First-principles data

L12 AlNi3 was studied in DFT-LDA, where its density of states within about 0.4 eV of the Fermi level equals 1.064 states/eV per atom, its spin polarisation near the Fermi level equals -13.38 % and its largest spin moment on one atom equals 0.158 μB. When it is measured, the ordered moment is 0.075 μB (cubic Cu3Au type (L1_2), for Ni, magnetisation). Within HSE, CdAg5Al10 in Cm (far pair) is found to have a density of states within about 0.4 eV of the Fermi level of 0.290 states/eV per atom. Within optB88-vdW, a neutral Po vacancy in HfPo in P63/mmc (36-atom cell) is found to have a density of states within about 0.4 eV of the Fermi level of 0.637 states/eV per atom. Within OFR2, In4PtSr in #11 is found to have a density of states within about 0.4 eV of the Fermi level of 0.364 states/eV per atom. Within DFT-LDA, Pd2Ti in #139 is found to have a density of states within about 0.4 eV of the Fermi level of 0.660 states/eV per atom. Within GGA-PBEsol, AuGa2 in #139 (at a (001) biaxial strain of -1%) is found to have a density of states within about 0.4 eV of the Fermi level of 0.287 states/eV per atom. Within vdW-DF, a neutral C interstitial in CoCu2Al3 in P3m1 (54-atom cell) is found to have a density of states within about 0.4 eV of the Fermi level of 0.476 states/eV per atom, a spin polarisation near the Fermi level of -12.17 %, a net spin moment of the cell of 3.908 μB and a largest spin moment on one atom of 0.565 μB. A neutral vacant Sn site (Va_Sn) (6-fold site) in SSnTe in #74 (36 atoms per supercell) was studied in r²SCAN, where its density of states within about 0.4 eV of the Fermi level equals 0.186 states/eV per atom. Within HSE, Mo substituting for Ta (3-fold site) in Ta3InB2 in P63/mmc (1 in 18) is found to have a density of states within about 0.4 eV of the Fermi level of 0.234 states/eV per atom. Within r²SCAN, Al2MoRu3 in #65 is found to have a density of states within about 0.4 eV of the Fermi level of 0.340 states/eV per atom. Within WC, substitutional Os on the Fe site (Os_Fe) (site 3 of 4) in Fe13Si3 in #221 (1-in-26 replacement) is found to have a density of states within about 0.4 eV of the Fermi level of 0.965 states/eV per atom, a spin polarisation near the Fermi level of 22.97 %, a net spin moment of the cell of 41.39 μB and a largest spin moment on one atom of 2.376 μB. Within HSEsol, HgP2 in #164 is found to have a density of states within about 0.4 eV of the Fermi level of 0.019 states/eV per atom. Within HISS, substitutional S on the Te site (S_Te) (next to 1 Ag and 3 Ga) in AgGaTe2 in #160 (1-in-14 replacement) is found to have a density of states within about 0.4 eV of the Fermi level of 0.116 states/eV per atom. Within GGA-PBEsol, Al substituting for Ni in LaRhNiP2 in Cmme (1 in 6) is found to have a density of states within about 0.4 eV of the Fermi level of 0.581 states/eV per atom. Within AM05, substitutional Ga on the Al site (Ga_Al) in MoSi2-type AlAu2 (1-in-16 replacement) is found to have a density of states within about 0.4 eV of the Fermi level of 0.241 states/eV per atom. Pt substituting for Fe in FeIr7 in I4/mmm (1 in 4) was studied in rMS-RPBEl, where its density of states within about 0.4 eV of the Fermi level equals 0.912 states/eV per atom, its spin polarisation near the Fermi level equals 3.44 % and its largest spin moment on one atom equals 3.135 μB. Within HSE, AlCu3 in #156 is found to have a density of states within about 0.4 eV of the Fermi level of 0.247 states/eV per atom. Al5CuHf in #123 was studied in HSEsol, where its density of states within about 0.4 eV of the Fermi level equals 0.364 states/eV per atom. Within r²SCAN, Ga2IrLa5 in #55 is found to have a density of states within about 0.4 eV of the Fermi level of 0.983 states/eV per atom. Substitutional Pd on the Pt site (Pd_Pt) in PtSrZn in #62 (1-in-8 replacement) was studied in HSE, where its density of states within about 0.4 eV of the Fermi level equals 0.285 states/eV per atom. Within TM, a neutral vacant Mo site (Va_Mo) in MoN4Sc3 in #13 (32 atoms per supercell) is found to have a density of states within about 0.4 eV of the Fermi level of 0.204 states/eV per atom. Within vdW-DF-cx, a neutral vacant Ge site (Va_Ge) (next to 3 Si and 1 Sn) in Ge3SiSn in #8 (30 atoms per supercell) is found to have a density of states within about 0.4 eV of the Fermi level of 0.225 states/eV per atom. Substitutional Sn on the Ga site (Sn_Ga) in GaLa in #15 (1-in-14 replacement) was studied in HSE, where its density of states within about 0.4 eV of the Fermi level equals 0.701 states/eV per atom. Al2Fe3Ge in #194 was studied in GGA-PBEsol, where its density of states within about 0.4 eV of the Fermi level equals 0.609 states/eV per atom, its spin polarisation near the Fermi level equals -40.93 % and its largest spin moment on one atom equals 1.534 μB.